{"formula": "half-Heusler TiPtGe", "sg": "F-43m", "xc": "PET-OMat-S (machine-learned potential)", "volume [Å³ per atom]": 17.9}
{"formula": "tetragonal Ag₂CdI₄", "sg": "#121", "case": "(100) biaxial strain, ε = -1.2%", "xc": "HSE06", "volume [Å³ per atom]": 39.6}
{"formula": "rhombohedral ScBiSbInO₆", "sg": "#146", "case": "external pressure of 2 GPa", "xc": "HSE06", "volume [Å³ per atom]": 14.5}
{"formula": "rhombohedral LaNiCuGa", "sg": "#160", "case": "-3% uniaxial strain parallel to [11̄00]", "xc": "r²SCAN", "volume [Å³ per atom]": 18.7}
{"formula": "orthorhombic Ba₂Ag₂S₃O", "sg": "#69", "xc": "MACE-MPA-0 (machine-learned potential)", "volume [Å³ per atom]": 24.2}
{"formula": "monoclinic Ti₂RuSi₂", "sg": "#12", "xc": "rSCAN", "volume [Å³ per atom]": 14.7}
{"formula": "rhombohedral K₂BaSnI₆", "sg": "#146", "case": "+1.6% uniaxial strain parallel to [112̄0]", "xc": "r²SCAN", "volume [Å³ per atom]": 49.3}
{"formula": "TaCo2Al", "sg": "Fm-3m", "xc": "HSE06", "volume [Å³ per atom]": 13.1}
{"formula": "cubic MnAl₃", "sg": "#221", "case": "external pressure of 12 GPa", "xc": "HSE06", "remark": "doubtful", "volume [Å³ per atom]": 14.1}
{"formula": "hexagonal Zr₂N₂Se", "sg": "#194", "case": "external pressure of 8 GPa", "xc": "HSE06", "volume [Å³ per atom]": 14.5}
{"formula": "tetragonal AsOBr", "sg": "#129", "xc": "vdW-DF-cx", "volume [Å³ per atom]": 17.6}
{"formula": "CaInAlTe4", "sg": "P4/nbm", "xc": "r²SCAN", "volume [Å³ per atom]": 33.9}
{"formula": "cubic TiTa₂Mo", "sg": "#216", "xc": "rSCAN", "volume [Å³ per atom]": 16.9}
{"formula": "orthorhombic SiO₂", "sg": "#20", "xc": "Tersoff (force field)", "volume [Å³ per atom]": 15.7, "observed": "volume = 15.08 Å³/atom (diffraction)"}
{"formula": "trigonal AlZr", "sg": "#164", "xc": "PBEsol", "volume [Å³ per atom]": 19.9}
{"formula": "orthorhombic ordered Si₀.₅Sn₀.₅", "sg": "#51", "case": "external pressure of 4 GPa", "xc": "GFN1-xTB (tight binding)", "volume [Å³ per atom]": 25.6}
{"formula": "cubic ZrPtSi", "sg": "#216", "xc": "PET-OMat-S (machine-learned potential)", "volume [Å³ per atom]": 19.1, "observed": "ZrPtSi (Pnma): volume = 16.17 Å³/atom (295 K, diffraction)"}
{"formula": "orthorhombic Ca₃GeO", "sg": "#74", "case": "(001) biaxial strain, ε = +1.5%", "xc": "r2SCAN+D3(BJ)", "volume [Å³ per atom]": 21.0, "observed": "unstrained Ca3GeO (Pm-3m): volume = 21.14 Å³/atom (diffraction)"}
{"formula": "tetragonal Nb₃TiRh₂", "sg": "#99", "xc": "PET-OMat-S (machine-learned potential)", "volume [Å³ per atom]": 16.7}
{"formula": "SnGeSb2Se5", "sg": "R3m", "xc": "rVV10", "volume [Å³ per atom]": 28.1}
{"formula": "BaBiSbO6", "sg": "P312", "xc": "r²SCAN", "volume [Å³ per atom]": 16.7}
{"formula": "rhombohedral ordered Mg₀.₄Cd₀.₆Te", "sg": "#160", "case": "(101̄0) biaxial strain, ε = -2%", "xc": "PET-OMat-S+D3(BJ) (machine-learned potential)", "volume [Å³ per atom]": 33.4}
{"formula": "orthorhombic MoTaW₄", "sg": "#65", "xc": "EAM (force field)", "volume [Å³ per atom]": 16.1}
{"formula": "Ti2SnN", "sg": "P63/mmc", "xc": "MACE-MPA-0 (machine-learned potential)", "volume [Å³ per atom]": 14.5}
{"formula": "ZrTi2Ni3Si3", "sg": "P3m1", "xc": "HSE06", "volume [Å³ per atom]": 14.7}
{"formula": "rock-salt TiN", "case": "(111) biaxial strain, ε = +1.2%", "xc": "r2SCAN-L", "volume [Å³ per atom]": 9.7, "observed": "unstrained TiN (Fm-3m): volume = 9.49 Å³/atom (diffraction)"}
{"formula": "cubic Sc₃TaO", "sg": "#221", "xc": "SCAN+rVV10", "volume [Å³ per atom]": 17.0}
{"formula": "orthorhombic LaInSi", "sg": "#47", "xc": "r²SCAN", "volume [Å³ per atom]": 25.5}
{"formula": "rhombohedral InGa₃PAs₃", "sg": "#160", "case": "+3% uniaxial strain parallel to [11̄00]", "xc": "CHGNet 0.3.0 (machine-learned potential)", "volume [Å³ per atom]": 24.3}
{"formula": "trigonal MgCd₂Te₃", "sg": "#164", "xc": "LDA", "volume [Å³ per atom]": 25.7}
{"formula": "MgZr2Sn", "sg": "P4/mmm", "xc": "vdW-DF-C09", "volume [Å³ per atom]": 21.2}
{"formula": "Na3AgTe", "sg": "P63/m", "xc": "r²SCAN", "volume [Å³ per atom]": 29.3}